{"compound": "NbTa5Mo6", "space_group": "Immm, #71", "system": "under 3 GPa pressure", "method": "DFT (r2SCAN)", "cell parameter a [Å]": 4.529, "unit-cell edge length b [Å]": 6.403, "cell length c [Å]": 13.60, "density [g/cc]": 13.25, "average nearest-neighbour interatomic distance [Å]": 2.771, "shortest Nb–X distance (X in the first shell) [Å]": 2.771}
{"compound": "TaNb2Si6", "space_group": "P1", "method": "PET-MAD-S 1.6 (machine-learned potential)", "volume [Å3/atom]": 14.4}
{"compound": "Y4SiPTe2", "space_group": "Imma", "method": "PET-OMAD-S (machine-learned potential)", "modulus of rigidity (Hill average) [GPa]": 41.68, "modulus of elasticity (Hill average) [GPa]": 104.2, "VRH Poisson's ratio": 0.250, "vL (polycrystal) [km s⁻¹]": 4.796, "vt (polycrystal) [km s⁻¹]": 2.768, "θD^el [K]": 310.6}
{"compound": "WPt2Co", "space_group": "Cmcm, #63", "system": "under 6 GPa pressure", "method": "r2SCAN+rVV10", "remark": "doubtful", "volume [Å3/atom]": 13.8}
{"compound": "Hf6TiMnPd4", "space_group": "I4mm", "system": "+1.5% shear strain between [110] and [001]", "method": "DFT (PBEsol)", "remark": "not the ground state", "average nearest-neighbour interatomic distance [Å]": 2.753, "shortest Ti–X distance (X in the first shell) [Å]": 2.645, "distance from titanium to the furthest atom in its first coordination sphere [Å]": 3.386}
{"compound": "ScB4N5", "space_group": "I-4, #82", "method": "DFT (r2SCAN)", "frequency of the lowest Γ-point optical mode (negative values denote imaginary frequencies) [1/cm]": 297.0}
{"compound": "MnAu9Pt2", "space_group": "P4/mmm, #123", "method": "DFT (r2SCAN)", "remark": "doubtful: it includes the strain energy of another functional's geometry", "E_form [eV atom⁻¹]": -0.05}
{"compound": "SrZnYTaO6", "space_group": "F-43m, #216", "method": "SCAN+rVV10", "volume [Å3/atom]": 12.4}
{"compound": "B4 magnesium selenide", "system": "uniaxial strain ε = -2.25% along [11-20]", "method": "hybrid DFT (HSE06)", "calculated VBM–CBM gap [eV]": 3.65, "experimental value": "unstrained MgSe (zinc blende, F-43m): band gap 4.05 eV (300 K)"}
{"compound": "RuCoCuAl", "space_group": "P4mm, #99", "system": "strained +6.75% in shear between [001] and [110]", "method": "rMS-RPBEl", "magnetic moment [μB per atom]": 0.47}
{"compound": "CaRuCuSi2", "space_group": "I-4m2, #119", "method": "optB88-vdW", "density of states within about 0.2 eV of the Fermi energy [states/eV per atom]": 0.552}
{"compound": "Ti3MoSi4", "space_group": "Pmmm, #47", "system": "-1.5% (001) biaxial strain", "method": "DFT (r2SCAN)", "density of states within about 0.2 eV of the Fermi energy [states/eV per atom]": 0.550, "energy difference ΔE with respect to the unstrained lattice [meV/atom]": 3.964, "mean in-plane stress σ∥ (positive = tensile) [GPa]": -2.691}
{"compound": "AgGe2P3", "space_group": "Cc, #9", "method": "optPBE-vdW", "volume [Å3/atom]": 21.9}
{"compound": "Ti2HfMoC4", "space_group": "C2/m", "system": "on the lattice of Ti2VMoC4", "method": "DFT (r2SCAN)", "θD^el [K]": 815.7}
{"compound": "Ga2SeS", "space_group": "P-3m1", "method": "PET-OMAD-S+D3(BJ) (machine-learned potential)", "volume [Å3/atom]": 21.5}
{"compound": "FePdB2", "space_group": "Imma, #74", "system": "ferromagnetic", "method": "DFT (LDA)", "density of states within about 0.4 eV of the Fermi energy [states/eV per atom]": 0.555, "spin polarisation in the vicinity of the Fermi level [%]": -38.72, "largest single-site spin moment (m_max) [μ_B]": 0.761}
{"compound": "SnSi5N8", "space_group": "Pm, #6", "method": "LAK", "lowest photon energy hν with α ≥ 10 μm⁻¹ [eV]": 5.368, "reflectance at 589 nm [%]": 11.46, "optical constant n at 589 nm": 2.024, "imaginary refractive index (589 nm)": 0.000, "optical constant n at 193 nm": 2.450, "imaginary refractive index (193 nm)": 0.357}
{"compound": "TiVN2", "space_group": "R-3m, #166", "system": "uniaxial strain ε = -1.2% along [11-20]", "method": "MS-PBEl", "density of states within about 0.2 eV of the Fermi energy [states/eV per atom]": 0.513, "average Fermi velocity [10⁵ m/s]": 4.905}
{"compound": "pyrite-type ruthenium oxide", "method": "DFT (r2SCAN)", "volume [Å3/atom]": 9.5, "experimental value": "RuO2 (P42/mnm): volume 10.45 Å³/atom (diffraction)"}
{"compound": "GaBiSe4", "space_group": "Cmmm, #65", "method": "hybrid DFT (HSE06)", "calculated VBM–CBM gap [eV]": 0.00}
{"compound": "MnRuP", "space_group": "P-62m, #189", "method": "DFT (PBEsol)", "remark": "not the ground state", "stiffness matrix element C13 [GPa]": 159.1, "stiffness matrix element C33 [GPa]": 290.8, "stiffness matrix element C44 [GPa]": 108.8, "largest single-site spin moment (m_max) [μ_B]": 3.302, "VRH Poisson's ratio": 0.309, "vL (polycrystal) [km s⁻¹]": 6.289}
{"compound": "Re2SSeTe2", "space_group": "R3m, #160", "method": "rVV10", "stiffness matrix element C44 [GPa]": 15.87, "largest single-site spin moment (m_max) [μ_B]": 0.601}
{"compound": "Ge7Si6C", "space_group": "R3m, #160", "method": "DFT (r2SCAN)", "volume [Å3/atom]": 20.0}
{"compound": "Ta2Nb4As3Bi3", "space_group": "Cm, #8", "method": "hybrid DFT (HSE06)", "calculated VBM–CBM gap [eV]": 0.00}